Benchmark for USn3 (Pm-3m)

### Debye temperature
| source | value | notes |
|---|---|---|
| experiment | 250 K | powder, Mössbauer lattice temperature at the Sn site, using bare 119Sn mass, 119Sn Mössbauer spectroscopy |
| experiment | 196 K | Cu3Au type, calorimetric, specific heat |
| experiment | 195 K | Cu3Au type, calorimetric |
| r²SCAN | 200 K | calculated |

### Volume
| source | value | notes |
|---|---|---|
| experiment | 24.75 Å³/atom | diffraction |
| experiment | 24.38 Å³/atom | diffraction |
| experiment | 24.49 Å³/atom | diffraction |
| PBE | 24.97 Å³/atom | calculated |
| r²SCAN | 25.5 Å³/atom | calculated |

### Band gap
| source | value | notes |
|---|---|---|
| experiment | 0 eV | a metal, no gap |
| PBE | 0.00 eV | calculated |
| r²SCAN | 0.00 eV | calculated |

### Formation energy
| source | value | notes |
|---|---|---|
| experiment | -96.6 kJ/mol, or -0.25 eV/atom | formation enthalpy, 298 K |
| r²SCAN | -0.253 eV/atom | calculated |
| PBE | -0.152 eV/atom | calculated |

### Density
| source | value | notes |
|---|---|---|
| experiment | 10 g/cm³ | X-ray diffraction |
| r²SCAN | 9.67 g/cm³ | calculated |
| PBE | 9.88 g/cm³ | calculated |